[vdW-DF3-opt2] TaWMoRh [P4mm]: calculated bandgap energy = 0.00 eV
[DFT-HSE06] rhombohedral Zn6S5Se [R3m]: calculated bandgap energy = 2.77 eV
[DFT-PBEsol] monoclinic Cd3Ga3Sb3SeS2 [Cm] (remark: doubtful: it relaxed to a cell whose proportions differ from the given one's by over 8%): calculated bandgap energy = 0.09 eV
[DFT-HSE06] RbKPdBr4 [Pmmm]: calculated bandgap energy = 2.64 eV
[DFT-r2SCAN] orthorhombic Ag3TaSe2Te2 [Cmm2]: calculated bandgap energy = 1.51 eV
[DFT (LDA)] tetragonal AlBN2 [P-4m2]: calculated bandgap energy = 2.48 eV
[DFT-HSE06] 3R-AgAlO2, pressurized to 3 GPa: calculated bandgap energy = 2.88 eV; vs experimental value: AgAlO2 (R-3m) at ambient pressure: optical gap = 3.6 eV (powder, diffuse reflectance)
[LAK] CsLiCdSe2 [I-4m2]: calculated bandgap energy = 2.41 eV
[DFT-HSE06] Mg3Zr2 [R-3m], +2% biaxial strain in the (0001) plane: calculated bandgap energy = 0.00 eV
[MS1] Pd2Au7 [P-31m]: calculated bandgap energy = 0.00 eV
[vdW-DF2] trigonal TlAlMo2O8 [P-3m1]: calculated bandgap energy = 3.49 eV
[DFT-HSE06] rhombohedral CaNi2Cd [R-3m], keeping the BaNi2Cd lattice: calculated bandgap energy = 0.00 eV
[DFT-HSE06] rhombohedral MgZn4S3Se2 [R3m]: calculated bandgap energy = 2.62 eV
[LDA (VWN)] rhombohedral CaInSCl [R3m]: calculated bandgap energy = 2.17 eV
[DFT-PBEsol] tetragonal CsRb2KH4 [P4/mmm]: calculated bandgap energy = 1.97 eV
[HSE12s] cubic ZnPdP [F-43m]: calculated bandgap energy = 0.00 eV